Simulation summary

[BLYP] LaMg2As2 [P-3m1, No. 164] (remark: without LO-TO splitting): highest-frequency Γ mode without LO–TO splitting = 249 cm-1
[SevenNet-0 (machine-learned potential)] CdNbAu2 [P4/mmm] (remark: without LO-TO splitting): highest-frequency Γ mode without LO–TO splitting = 154 cm-1
[hybrid DFT (HSE06)] ε-tantalum nitride [P-62m, No. 189] (remark: without LO-TO splitting): highest-frequency Γ mode without LO–TO splitting = 713 cm-1
[DFT (PBEsol)] bismuth niobate [I41/amd, No. 141] (remark: without LO-TO splitting): highest-frequency Γ mode without LO–TO splitting = 866 cm-1 [lab value: BiNbO4 (Pnna): highest zone-centre phonon 894 cm⁻¹ (powder, Raman scattering at room temperature)]
[PET-MAD-S 1.6 (machine-learned potential)] CoAuSe2 [P63/mmc, No. 194] (remark: without LO-TO splitting): highest-frequency Γ mode without LO–TO splitting = 315 cm-1
[DFT (PBEsol)] InAu2SnSb2 [P-4m2, No. 115] (remark: without LO-TO splitting): highest-frequency Γ mode without LO–TO splitting = 134 cm-1
[HSE06+D3(BJ)] tantalum tetrafluoride [I4/mmm, No. 139], biaxial ε∥ = -1%, (001) plane (remark: without LO-TO splitting): highest-frequency Γ mode without LO–TO splitting = 667 cm-1
[PET-MAD-S 1.6 (machine-learned potential)] NbHfN2 [Pmm2, No. 25] (remark: without LO-TO splitting): highest-frequency Γ mode without LO–TO splitting = 616 cm-1
[MACE-MPA-0 (machine-learned potential)] AuHf [P4/nmm, No. 129] (remark: without LO-TO splitting): highest-frequency Γ mode without LO–TO splitting = 158 cm-1
[DFT (r2SCAN)] Al2GeO5 [Cmcm, No. 63] (remark: without LO-TO splitting): highest-frequency Γ mode without LO–TO splitting = 922 cm-1
[DFT (r2SCAN)] Ni4PdLa [Cmmm, No. 65] (remark: without LO-TO splitting): highest-frequency Γ mode without LO–TO splitting = 287 cm-1
[DFT (r2SCAN)] BaCaZn2Ge2 [P-3m1], on the lattice of BaCaZn2Sn2 (remark: without LO-TO splitting): highest-frequency Γ mode without LO–TO splitting = 163 cm-1
[DFT-LDA] Ca4As2BrI [R-3m, No. 166] (remark: without LO-TO splitting): highest-frequency Γ mode without LO–TO splitting = 244 cm-1
[DFT-LDA] Zn3BeS4 [P-43m, No. 215], [001] axis strained uniaxially by -0.8% (remark: without LO-TO splitting): highest-frequency Γ mode without LO–TO splitting = 524 cm-1
[DFT (r2SCAN)] AlCrBi2O6 [R3, No. 146], constrained to the Bi2CrGaO6 lattice (remark: without LO-TO splitting): highest-frequency Γ mode without LO–TO splitting = 688 cm-1
[EAM (force field)] Ti4Fe [I4/m], -0.8% biaxial strain in the (001) plane (remark: without LO-TO splitting): highest-frequency Γ mode without LO–TO splitting = 304 cm-1
[DFT (PBEsol)] Al2CaSe4 [I422, No. 97] (remark: without LO-TO splitting): highest-frequency Γ mode without LO–TO splitting = 414 cm-1
[DFT (PBEsol)] Bi2Ag3Rb2Fr [R-3m, No. 166] (remark: without LO-TO splitting): highest-frequency Γ mode without LO–TO splitting = 176 cm-1
[HSE06+D3] tetragonal CHN, 4.5 GPa (remark: without LO-TO splitting): highest-frequency Γ mode without LO–TO splitting = 3180 cm-1
[MACE-MPA-0+D3(BJ) (machine-learned potential)] LiBiTi2O6 [P4mm] (remark: without LO-TO splitting): highest-frequency Γ mode without LO–TO splitting = 793 cm-1
[PET-MAD-S 1.6 (machine-learned potential)] AuPt2Hf [I4/mmm, No. 139], biaxial ε∥ = -1%, (001) plane (remark: without LO-TO splitting): highest-frequency Γ mode without LO–TO splitting = 144 cm-1
[DFT (PBEsol)] niobium pentoxide [Pmmn, No. 59] (remark: without LO-TO splitting): highest-frequency Γ mode without LO–TO splitting = 964 cm-1 [lab value: Nb2O5 (H, P2/m): highest zone-centre phonon 995 cm⁻¹ (298 K)]
[HSE12s] hcp Au [P63/mmc], -0.5% uniaxial strain along [11-20] (remark: doubtful: the k-mesh, or the interpolation on it, may be too coarse; without LO-TO splitting): highest-frequency Γ mode without LO–TO splitting = 142 cm-1
[BEEF-vdW] AgSrO2 [P4/mmm, No. 123] (remark: without LO-TO splitting): highest-frequency Γ mode without LO–TO splitting = 512 cm-1
[DFT (PBEsol)] Rh2LaB2C [I4/mmm, No. 139] (remark: without LO-TO splitting): highest-frequency Γ mode without LO–TO splitting = 1225 cm-1
[MACE-MPA-0 (machine-learned potential)] Cd3LiTlO4 [Cm, No. 8] (remark: without LO-TO splitting): highest-frequency Γ mode without LO–TO splitting = 472 cm-1
[hybrid DFT (HSE06)] RhIrMo2 [I4/mmm, No. 139] (remark: without LO-TO splitting): highest-frequency Γ mode without LO–TO splitting = 224 cm-1
[DFT (PBEsol)] W5Ta [Cmmm, No. 65], [001] axis strained uniaxially by -1.2% (remark: without LO-TO splitting): highest-frequency Γ mode without LO–TO splitting = 225 cm-1
[AM05] Li2NaBrI2 [I4/mmm, No. 139], 2 GPa (remark: without LO-TO splitting): highest-frequency Γ mode without LO–TO splitting = 199 cm-1
[PBEsol+D3] Na2CsAs [Fm-3m, No. 225] (remark: without LO-TO splitting): highest-frequency Γ mode without LO–TO splitting = 159 cm-1
[r2SCAN+D3(BJ)-ATM] TiAgNaRb2Se4 [C222, No. 21] (remark: without LO-TO splitting): highest-frequency Γ mode without LO–TO splitting = 334 cm-1
[SevenNet-l3i5 (machine-learned potential)] Co5Cr [P-62m, No. 189] (remark: without LO-TO splitting): highest-frequency Γ mode without LO–TO splitting = 308 cm-1